Computed values

| Formula | Space group | Theory | Computed band gap Eg [eV] | observed |
|---|---|---|---|---|
| rhombohedral Hf₂CaLi₂N₄ | #166 | HSE | 2.04 | - |
| tetragonal Mn₄Cs₂Se₅ | #87 | HSE | 3.27 | - |
| monoclinic Nb₃Ti₈SbO₂₆ | #10 | HSE | 3.66 | - |
| Pd3Sn2S2 | R-3m | r²SCAN | 0.00 | - |
| monoclinic OsCeSr₂O₆ | #14 | HSE | 1.24 | - |
| tetragonal Be₂GeSiAs₄ | #82 | r2SCAN+rVV10 | 0.83 | - |
| luzonite-type GaIn₃As₄ | #215 | HSE | 0.58 | GaIn3As4 (alloy, F-43m): band gap = 0.57 eV (13 K, photoluminescence) |
| trigonal magnesium ditantalate | #150 | HSE | 5.14 | MgTa2O6 (P42/mnm): optical gap = 4.28 eV (at an unstated temperature, from the absorption edge in transmission, on a single crystal) |